compound  symmetry  observed  theory  formation enthalpy [eV per atom]
RbTlF$_2$  No. 59  -  r2SCAN  -2.3
Ca3CoGaO6  R-3c  -  r2SCAN  -2.6
Sr$_2$CaMgSn$_2$  No. 137  -  r2SCAN+rVV10  -0.7
Hf2InC MAX phase  P63/mmc  -  r2SCAN+rVV10  -0.8
Y5Ru2  C2/c  formation enthalpy = -191.1 kJ/mol (powder, direct synthesis calorimetry at 1473 K)  r2SCAN+rVV10  -0.3
TiH3  Fm-3m  -  r2SCAN  -0.2
TlBi  No. 123  -  r2SCAN+rVV10  0.0
TiNbB$_4$  No. 191  -  r2SCAN  -1.0
CaMgIn$_6$  No. 123  -  r2SCAN  -0.2
double perovskite NiMnIn$_2$O$_6$  -  -  r2SCAN+U  -1.8
Lu6PtCl10  P-1  -  r2SCAN+rVV10  -2.2
Rb$_2$IrAs$_2$  No. 38  -  r2SCAN  -0.4